As measured, MgAgSb (I-4c2) has a Young's modulus of 55 GPa (polycrystal, nanostructure, indentation).
Q: What does r2SCAN give for β-MgAgSb [P4/nmm]?
A: The G-modulus is 18 GPa and the modulus of elasticity is 48 GPa.

Q: What does r2SCAN give for AlGaCu$_2$Se$_4$ [No. 17]?
A: The G-modulus is 32 GPa and the modulus of elasticity is 83 GPa.

Q: What does revTPSS give for ReWTa$_2$ [No. 225]?
A: The atomic volume is 16.2 A^3/atom.

Task: estimate the r2SCAN result for OsNdNaH$_6$ [No. 216] (non-spin-polarized) (remark: 4f levels left out).
Answer: computed smallest direct gap 3.14 eV

Task: estimate the r2SCAN result for FeGa4Al [I4/mcm].
Answer: mass per unit volume 6.34 g/cm3, energy above the lowest-energy combination of other phases 49 meV per atom, cohesive energy E$_c$ 3.32 eV per atom and DOS(E$_F$) 0.33 per eV per atom

Q: What does r2SCAN give for neodymium nickel sulfide (Nd5NiS4) [#12]?
A: The G-modulus is 41 GPa and the modulus of elasticity is 105 GPa.

Q: What does r2SCAN give for Ni3Si4 [C2/m]?
A: The computed energy gap is 0.00 eV.

When TiMgO3 (hexagonal, R-3) is measured, the density is 3.85 g/cm³ (298 K).
Task: estimate the r2SCAN result for orthorhombic perovskite TiMgO$_3$ [No. 62].
Answer: mass per unit volume 4.06 g/cm3, energy above the lowest-energy combination of other phases 81 meV per atom and cohesive energy E$_c$ 6.14 eV per atom

Task: estimate the r2SCAN+U result for Fe$_2$Ba$_3$O$_6$ [No. 148].
Answer: magnetization M 0.00 Bohr magnetons per atom

Task: estimate the r2SCAN result for the Mg$_2$BaF$_6$(201) surface [No. 123].
Answer: specific surface energy 0.66 J/m^2

Q: What does r2SCAN+rVV10 give for CuErBaS$_3$ [No. 63]?
A: The atomic volume is 22.4 A^3/atom.

Q: What does r2SCAN give for the D0a Cu$_3$Ti(010) surface?
A: The WF is 4.55 eV.

Q: What does r2SCAN give for HfAl8C7 [R-3m]?
A: The enthalpy of formation is -0.32 eV per atom.

Q: What does r2SCAN+rVV10 give for SnIn$_2$ZnP$_4$ [No. 82]?
A: The mass per unit volume is 4.67 g/cm3 and the cohesive energy E$_c$ is 3.38 eV per atom.

Q: What does r2SCAN give for orthorhombic Mo$_2$ZrO$_8$?
A: The depth of the hole polaron level is 2.79 eV, the STH binding energy is 0.96 eV and the energy level above the VBM of a hole self-trapped on O is 2.79 eV.

Task: estimate the HSE06 result for PdSrTeO$_6$ [No. 149].
Answer: computed smallest direct gap 3.47 eV

Q: What does r2SCAN give for PtCuSbS$_2$ [No. 36]?
A: The magnetization M is 0.00 Bohr magnetons per atom.

Q: What does NEVPT2 give for Al$_{22}$Mg$_7$O$_{40}$ [No. 8]?
A: The Ni²⁺ ³T_2 absorption band energy is 1.334 eV, the Ni²⁺ ³A_2 → ³T_1(F) transition energy is 2.25 eV and the Ni²⁺ ³A_2 → ³T_1(P) transition energy is 3.78 eV.

Q: What does r2SCAN give for the Co$_2$CaSi$_3$(100) surface [No. 63] (remark: on the CaSi side of (100), N next to Ca, H to Si)?
A: The r2SCAN dissociative adsorption energy of NH$_3$ (adjacent fragments) is -1.19 eV.

Q: What does r2SCAN+D4 give for LiNO2·H2O [P21/c]?
A: The G-modulus is 9 GPa and the modulus of elasticity is 25 GPa.

Q: What does r2SCAN+U give for ZnMoO4 [P2/c]?
A: The O vacancy formation energy E$_{vac}$ at the surface is 3.84 eV.

Q: What does r2SCAN give for YMgCu4 [F-43m]?
A: The enthalpy of formation is -0.23 eV per atom.

Task: estimate the r2SCAN+rVV10 result for Rb$_2$SiTe$_5$ [No. 140].
Answer: mass per unit volume 4.87 g/cm3, energy above the lowest-energy combination of other phases 16 meV per atom and cohesive energy E$_c$ 2.98 eV per atom

In the lab, LuB12 (phase not stated) shows a work function of 4.3 eV (compact sample, effective value at 1900 K, thermionic emission).
Task: estimate the r2SCAN result for the (331) surface of LuB12 [Fm-3m].
Answer: WF 4.05 eV

Q: What does the study of doping limits (r2SCAN, against HSE06's band edges) give for orthorhombic Ba2SiO4 [Pnma]?
A: The upper limit of the Fermi level under n-type doping, measured down from the CBM is 0.97 eV.

Q: What does HSE06 with spin-orbit coupling where it matters, at 300 K give for BaAg2SnS4 [I222]?
A: The HSE06 density-of-states hole mass m$_{dh}$ is 0.47 m0.

Task: estimate the r2SCAN result for Ag$_2$SiP$_2$ [No. 122].
Answer: high-frequency dielectric constant ε$_∞$ (r2SCAN) 16.17

Q: What does HSE06 give for WZrO$_4$ [No. 13]?
A: The computed energy gap is 1.45 eV.

Task: estimate the r2SCAN result for Ag$_{\mathrm{i}}$ in β-Ga$_2$Se$_3$ [No. 9] (remark: may include the filling of a band).
Answer: binding energy (BE) of one additional Ag atom -1.26 eV

Q: What does r2SCAN give for Ga$_3$Nb$_{12}$Ge [No. 47]?
A: The atomic volume is 17.2 A^3/atom.

Q: What does HSE06 give for Ti$_4$BaO$_9$ [No. 59]?
A: The magnetization M is 0.00 Bohr magnetons per atom.

Task: estimate the r2SCAN result for the Ga$_3$Pu(0001) surface [No. 194].
Answer: WF 3.33 eV